{"compound": "rhombohedral Dy2Zn17", "space_group": "No. 166", "method": "r²SCAN", "volume [Å³ per atom]": 15.4, "measured": "volume 16.04 Å³/atom (diffraction)"}
{"compound": "La2CeNpN4", "space_group": "P2/m", "method": "r²SCAN", "volume [Å³ per atom]": 16.9}
{"compound": "K2CeW3O12", "space_group": "R-3m", "method": "r²SCAN", "volume [Å³ per atom]": 16.5}
{"compound": "MAB phase Mo2AlB2", "space_group": "No. 65", "method": "r²SCAN", "volume [Å³ per atom]": 11.1}
{"compound": "β-mercurous molybdate", "space_group": "No. 14", "method": "r2SCAN+rVV10", "volume [Å³ per atom]": 17.4}
{"compound": "USn3", "space_group": "Pm-3m", "method": "r²SCAN", "volume [Å³ per atom]": 25.5, "measured": "volume 24.75 Å³/atom (diffraction)"}
{"compound": "monoclinic CaCeAc2P4", "space_group": "No. 10", "method": "r2SCAN+rVV10", "volume [Å³ per atom]": 27.7}
{"compound": "Sc2Te3", "space_group": "P-31c", "method": "r2SCAN+rVV10", "volume [Å³ per atom]": 29.9, "measured": "Sc2Te3 (Fddd): volume 29.41 Å³/atom (298 K, diffraction)"}
{"compound": "monoclinic BiFePaO5", "space_group": "No. 15", "method": "r2SCAN+U", "volume [Å³ per atom]": 14.7}
{"compound": "hexagonal La2Ir7Al12", "space_group": "No. 174", "method": "r²SCAN", "volume [Å³ per atom]": 16.5}
{"compound": "orthorhombic KNa2NpO4", "space_group": "No. 69", "method": "r²SCAN", "volume [Å³ per atom]": 14.3}
{"compound": "hexagonal Ta2SnB", "space_group": "No. 194", "method": "r²SCAN", "volume [Å³ per atom]": 16.1}